First-principles data

Crystal & Space group & System & Theory & Remark & Result & experiment \\
\hline
M'-type YTaO$_{4}$ & - & As-on-Ta substitution (As$_\text{Ta}$), 1 in every 4 substituted & r2SCAN meta-GGA & - & calculated widest gap near the Fermi level 4.482 eV; calculated gap between filled and empty levels 4.482 eV & YTaO4 (P2/c): optical gap = 5.1 eV (at an unstated temperature, from absorption and luminescence, on a powder) \\
trigonal Ni$_{3}$Cu$_{5}$In$_{4}$ & P$\bar{3}$m1, #164 & - & PET-OMat-S (machine-learned potential) & - & shear modulus (Hill average) 17.35 GPa; Young's modulus (Hill average) 49.58 GPa; elastic constant C11 177.6 GPa; elastic constant C12 99.44 GPa; elastic constant C13 75.39 GPa; elastic constant C33 184.1 GPa & - \\
rhombohedral RuCo$_{2}$CuAl$_{4}$ & R$\bar{3}$m, #166 & neutral Cu-site vacancy (V$_\text{Cu}$), supercell size: 32 atoms & HSEsol & - & density of states within about 0.4 eV of the Fermi level 0.377 states/eV per atom & - \\
monoclinic TaAt$_{4}$ & C2/m, #12 & S-on-At substitution (S$_\text{At}$) (site 3 of 3), 1 in every 24 substituted & rev-vdW-DF2 & doubtful: it includes the strain energy of another functional's geometry & substitution energy -0.2 eV & - \\
Cs3Rb2CuSb2 & R-3m & (11-20) surface, 12.5 Å film & DFT-LDA & - & ionization potential 2.4 eV & - \\
orthorhombic CaN$_{6}$ & Fddd, #70 & As-on-N substitution (As$_\text{N}$) (2-fold site), 1 in every 36 substituted & r2SCAN meta-GGA & - & substitution energy 3.2 eV & - \\
TiNb5Ni9 & Cm & - & r2SCAN+rVV10 & - & density of states within about 0.4 eV of the Fermi level 0.918 states/eV per atom; energy of mixing from Ti2Ni3 and Nb2Ni3 in the C2/m structure 1.128 meV/atom & - \\
MgHg2SeTe2 & Cm & (010) surface, 4.5 Å film & HSE06 hybrid DFT & - & mean distance to the nearest neighbour 2.627 Å; distance between the film's outermost nuclei 2.965 Å; shortest distance between two atoms 2.528 Å & - \\
trigonal Hf$_{2}$Ni$_{4}$ZnGa & P$\bar{3}$m1, #164 & - & r2SCAN meta-GGA & - & density of states within about 0.2 eV of the Fermi level 0.626 states/eV per atom & - \\
orthorhombic BaMgH$_{4}$ & Cmcm, #63 & (110)-oriented surface, thickness t = 7.9 Å & HSE06 hybrid DFT & - & calculated smallest direct gap 3.164 eV & - \\
ScGeO & P4/nmm & (100) surface, 5.5 Å film & MACE-MPA-0 (machine-learned potential) & - & surface energy 0.9 J/m2 & - \\
ScZrRuIn & P4mm & (110) surface, 6.8 Å film & r2SCAN+SOC & doubtful: it includes the strain energy of another functional's geometry & surface energy 1.6 J/m2 & - \\
tetragonal Ba$_{2}$CuWO$_{6}$ & I4/mmm, #139 & Cl-on-O substitution (Cl$_\text{O}$) (5-fold site), 1 in every 24 substituted & DFT (PBEsol) & - & density of states within about 0.4 eV of the Fermi level 0.155 states/eV per atom; spin polarisation near the Fermi level -65.87 %; net spin moment of the cell 2.992 μB; largest spin moment on one atom 0.522 μB & - \\
tetragonal TiPd$_{5}$Si & P4/mmm, #123 & neutral Ti-on-Pd antisite (Ti$_\text{Pd}$) (12-fold site), 28 atoms per supercell, pure elements as reference & r2SCAN+SOC & doubtful: it includes the strain energy of another functional's geometry & formation energy 1.2 eV & - \\
HgZn2S3 & P21 & (110) surface, 3.8 Å film & r2SCAN meta-GGA & - & ionization potential 6.2 eV & - \\
Mg2Zn3SSe4 & Imm2 & - & HISS & - & calculated smallest direct gap 3.249 eV; hole mass (harmonic mean over directions) 0.504 m_e & - \\
orthorhombic CaIn$_{2}$SnBi$_{2}$ & Pmc2$_{1}$, #26 & (110)-oriented surface, thickness t = 8.6 Å & r2SCAN meta-GGA & doubtful: the cells may differ in a second way, such as a distortion that only some of them made, so their differences needn't come from the stated change & surface energy 0.3 J/m2 & - \\
monoclinic ordered Hf$_{0.75}$Ti$_{0.25}$S$_{0.5}$Se$_{1.5}$ & C2, #5 & two-dimensional structure, 1-layer & vdW-DF-C09 & doubtful: it includes the strain energy of another functional's geometry & formation energy -1.3 eV/atom & - \\
orthorhombic ordered In$_{0.5}$Ga$_{0.375}$Al$_{0.125}$N & Cmm2, #35 & As-on-N substitution (As$_\text{N}$) (next to 3 Ga and 1 In), 1 in every 16 substituted & r2SCAN meta-GGA & - & lattice constant a 6.811 Å; lattice constant b 6.794 Å; lattice constant c 9.556 Å; mean distance from the doped site to its 4 nearest neighbours 2.329 Å; change in volume per atom 4.545 % & - \\
rhombohedral LiSnS$_{2}$ & R$\bar{3}$m, #166 & - & DFT (PBEsol) & - & density of states within about 0.2 eV of the Fermi level 0.333 states/eV per atom; mean Fermi velocity 5.303 10⁵ m/s & - \\
Mg4La2IrRh & Amm2 & (010) surface, 10.4 Å film & HSE06 hybrid DFT & - & work function 3.1 eV & - \\
tetragonal SrAu$_{2}$ZnSn & I$\bar{4}$m2, #119 & Cu-on-Zn substitution (Cu$_\text{Zn}$), 1 in every 5 substituted & SevenNet-0 (machine-learned potential) & - & substitution energy 0.4 eV & - \\
triclinic ordered Mn$_{2}$Zr$_{0.5}$Ti$_{0.5}$Se$_{4}$ & P$\bar{1}$, #2 & - & DFT (PBEsol) & - & volume 19 Å³/atom & - \\
tetragonal La$_{2}$Pd$_{4}$InGe$_{3}$ & P$\bar{4}$m2, #115 & neutral Pd-on-Ge antisite (Pd$_\text{Ge}$) (4-fold site), supercell size: 30 atoms & OFR2 & - & density of states within about 0.4 eV of the Fermi level 0.631 states/eV per atom & - \\
tetragonal NbRh & P4/mmm, #123 & (101)-oriented surface, thickness t = 6.8 Å & HSE06 hybrid DFT & doubtful: it includes the strain energy of another functional's geometry & surface energy 2.5 J/m2 & - \\
rhombohedral TiCu$_{2}$Al$_{4}$ & R3m, #160 & - & HSE06 hybrid DFT & - & density of states within about 0.4 eV of the Fermi level 0.385 states/eV per atom & - \\
SrSnS2 & Pmn21 & - & HISS & - & electron effective mass 0.21 m_e & - \\
monoclinic WAlO$_{4}$ & C2/m, #12 & Pb-on-Al substitution (Pb$_\text{Al}$), 1 in every 6 substituted & r2SCAN+rVV10 & - & net spin moment of the cell 1 μB; largest spin moment on one atom 0.485 μB & - \\
Ga2PAs & Pm & Sn substituting for P (site 1 of 4), 1 in 8 & MS-PBEl & doubtful: it includes the strain energy of another functional's geometry & substitution energy 1.8 eV & - \\
trigonal Pb$_{2}$GeBr$_{6}$ & P$\bar{3}$1m, #162 & two-dimensional structure, number of layers: 4 & r2SCAN+rVV10 & - & mean distance to the nearest neighbour 2.824 Å; height between the outermost atoms 22.23 Å; mean spacing of the layers 6.309 Å & - \\
tetragonal Pd$_{4}$Cu$_{3}$As & I4/mmm, #139 & neutral Pd-on-Cu antisite (Pd$_\text{Cu}$) (next to 1 As, 5 Cu and 8 Pd), 32 atoms per supercell, pure elements as reference & DFT (PBEsol) & - & formation energy 0.1 eV & - \\
orthorhombic TiWB$_{2}$ & Pmc2$_{1}$, #26 & - & r2SCAN meta-GGA & - & lattice constant a 3.080 Å; lattice constant b 4.504 Å; lattice constant c 5.915 Å & - \\